Simulation summary

cubic LuHO (lutetium hydride oxide) in F-43m was studied in r²SCAN+U ΔSCF, scaled to measurement, where its estimated energy of the first Ce³⁺ 4f–5d absorption band equals 2.37 eV.
monoclinic Li₈Ca₅MgSi₄N₁₂ in C2/m was studied in PBEsol ΔSCF, scaled to measurement, where its estimated energy of the first Ce³⁺ 4f–5d absorption band equals 1.79 eV.